## elpasolite Cs₂LiLaCl₆ (#225)
HSE06@PBE results
remark: doubtful
calculated lowest direct bandgap: 8.278 eV

## InSb₃Te₆ (#8), [001], [010] shear strain component = +1.8%
PBEsol+D3(BJ) results
remark: doubtful: the gap is so narrow that the bands may be crossed or inverted
calculated lowest direct bandgap: 0.575 eV

## LiBSiO4 (I-4)
GW (G₀W₀@PBEsol) results
calculated lowest direct bandgap: 10.02 eV

## antifluorite Mg₂Si
LDA results
remark: doubtful: the gap is so narrow that the bands may be crossed or inverted
calculated lowest direct bandgap: 1.993 eV
measured: smallest direct gap = 2.27 eV (antifluorite, E0 transition at k = 0, tentative assignment, electroreflectance)

## wurtzite ZnSe, (0001)-plane biaxial strain: +2%
HSE06@PBE results
calculated lowest direct bandgap: 2.277 eV
measured: unstrained ZnSe (wurtzite, P63mc): band gap = 2.8 eV

## GeSi₅ (#156)
PBE0@PBE results
calculated lowest direct bandgap: 2.620 eV

## Hf₃SiO₈ (#10), at 3 GPa
HSE06 results
calculated lowest direct bandgap: 4.644 eV

## delafossite ScCuO₂ (#166)
r2SCANh results
calculated lowest direct bandgap: 3.329 eV
measured: optical gap = 3.88 eV (3-layer polytype, powder, UV-vis absorption spectra)

## Hg₄SSe₃ (#156)
r2SCANh results
remark: doubtful: the k-mesh, or the interpolation on it, may be too coarse
calculated lowest direct bandgap: 0.251 eV

## MgZn2Se3 (Imm2), +1.5% uniaxial strain along [001]
HSE06@PBE results
calculated lowest direct bandgap: 2.632 eV

## GaSe, sheet, +1.6% biaxial strain in its plane
LAK results
calculated lowest direct bandgap: 2.065 eV

## MgCd2Te3 (P3m1), -1.2% uniaxial strain along [11-20]
GLLB-SC results
calculated lowest direct bandgap: 1.930 eV

## zinc-blende AlP (F-43m), +1% biaxial strain in the (111) plane
r2SCAN results
calculated lowest direct bandgap: 3.550 eV
measured: unstrained AlP (F-43m): smallest direct gap = 3.6 eV (298 K)

## CaCH₂O₃Cl (#12), (001)-plane biaxial strain: -1%
LDA results
calculated lowest direct bandgap: 3.457 eV

## W₂S₃Se (#25)
r2SCAN+rVV10 results
calculated lowest direct bandgap: 1.377 eV

## LaLuO3 (P3m1), +1.6% uniaxial strain along [0001]
GW (G₀W₀@PBE) results
remark: doubtful
calculated lowest direct bandgap: 5.277 eV
measured: unstrained LaLuO3 (perovskite, Pnma): optical gap = 5.6 eV

## TiSi3O8 (R3m)
LDA results
calculated lowest direct bandgap: 4.493 eV

## Mo₂S₃Se (#156)
PBE results
calculated lowest direct bandgap: 1.301 eV

## tungsten molybdenum oxide W₃MoO₁₂ (#25)
HSE06@PBE results
calculated lowest direct bandgap: 2.007 eV

## vacancy-ordered double perovskite Cs2SnCl6 (Fm-3m)
HSE06@PBE results
calculated lowest direct bandgap: 3.963 eV
measured: optical gap = 4.89 eV (powder, diffuse reflectance)

## 3C-SiC (#216)
PBE0+D3(BJ)-ATM results
calculated lowest direct bandgap: 6.461 eV
measured: smallest direct gap = 5.8 eV (3C, X5v-X1c critical point transition, assigned with band calculation, reflectivity)

## MgZn3O4 (Pmm2), -2% biaxial strain in the (001) plane
PBEsol results
calculated lowest direct bandgap: 1.108 eV
measured: MgZn3O4 (alloy, P63mc): band gap = 3.83 eV (film, optical absorption)

## MgGeNP (P3m1), +1% uniaxial strain along [11-20]
HSE06@PBE results
calculated lowest direct bandgap: 2.742 eV

## Mg₃PAs (#25), ε_biax = +3% in the (001) plane, all other strains zero
r2SCAN results
calculated lowest direct bandgap: 1.525 eV

## ZB GaAs
GW (G₀W₀@PBE) results
calculated lowest direct bandgap: 0.570 eV
measured: band gap = 1.43 eV (bulk)

## yttrium indium gallium selenide Y₂InGaSe₆ (#187), at 4 GPa
HSE06 results
calculated lowest direct bandgap: 0.510 eV

## AlNO₄ (#82)
GW (G₀W₀@PBE) results
calculated lowest direct bandgap: 9.655 eV

## TaSbO₅ (#107)
HSE06@PBE results
calculated lowest direct bandgap: 3.823 eV

## CuAlTi2O6 (R3), -2% uniaxial strain along [1-100]
HSE06 results
calculated lowest direct bandgap: 2.183 eV

## tantalum iridium oxide TaIrO₄ (#14)
LDA results
calculated lowest direct bandgap: 0.724 eV

## strontium calcium titanium oxide SrCaTi₂O₆ (#225)
HSE03 results
calculated lowest direct bandgap: 3.064 eV

## HfZrTi2O8 (Cm), -2% uniaxial strain along [010]
HSE06 results
calculated lowest direct bandgap: 5.155 eV